DFT results

When CaFe₂Si₂ in I4/mmm (+1% uniaxial strain along [100]) is calculated with r2SCAN, the average volume per atom is 16 Å^3/atom. When Sn₅Si₃ in Cm is calculated with SG4, the average volume per atom is 29 Å^3/atom. When Ca₂N₂F in C2/c (-1% biaxial strain in the (001) plane) is calculated with r2SCAN, the average volume per atom is 15 Å^3/atom. As measured, Ta3Sb (Pm-3n) has a volume of 18.24 Å³/atom (diffraction). When Ta₃Sb in Pm-3m is calculated with PBEsol, the average volume per atom is 18 Å^3/atom. When In₆BiSbTe₄ in C2/m is calculated with HSEsol, the average volume per atom is 29 Å^3/atom. We ran PET-OMat-S (machine-learned potential) on Zn4SSeTe2 in Cm (-1.5% uniaxial strain along [010]) and found that its average volume per atom is 25 Å^3/atom. We ran LDA on ScTaP₂ in P4/mmm and found that its average volume per atom is 16 Å^3/atom. When Sr₃Al₂O₆ in I4/mmm is calculated with r2SCAN, the average volume per atom is 13 Å^3/atom. Experimentally, LaNbO4 (C2/c) has a volume of 13.85 Å³/atom (diffraction). When scheelite LaNbO₄ is calculated with TM, the average volume per atom is 14 Å^3/atom. We ran HSE06 on CoPt₂Al₄ in R-3m and found that its average volume per atom is 14 Å^3/atom. When Zr₃C₂ in P-3m1 (+1.5% biaxial strain in the (11-20) plane) is calculated with rev-vdW-DF2, the average volume per atom is 16 Å^3/atom. When RbMg₄P₂As in P4/mmm (+1.2% uniaxial strain along [100]) is calculated with PET-OMat-S+D3(BJ) (machine-learned potential), the average volume per atom is 24 Å^3/atom. When Ag₂TeI₆ in R-3 is calculated with rVV10, the average volume per atom is 36 Å^3/atom. We ran r2SCAN+rVV10 on Hf2ZrN in Cmmm and found that its average volume per atom is 17 Å^3/atom. When Ge₂TeSe₄S₂ in C2 (-1% uniaxial strain along [010]) is calculated with r2SCAN+rVV10, the average volume per atom is 24 Å^3/atom. When Zr₂Ti₂SnSb in I4mm is calculated with PET-OMAD-S (machine-learned potential), the average volume per atom is 20 Å^3/atom.